First-principles data

tetragonal InScN2 [#123]; DFT-PBEsol; mean atomic volume: 11.9 Å^3/atom
Ga2SeS [P-6m2], -3.6% biaxial strain in the (0001) plane; DFT (LDA); mean atomic volume: 21.1 Å^3/atom
Sb2TiAlO6 [Pmm2], at 5 GPa; PET-OMat-S (machine-learned potential); mean atomic volume: 12.0 Å^3/atom
tetragonal NbYO4 [#115], pressurized to 12 GPa; MACE-MPA-0 (machine-learned potential); mean atomic volume: 11.1 Å^3/atom [measured: NbYO4 (C2/c) at ambient pressure: volume 12.36 Å³/atom (diffraction)]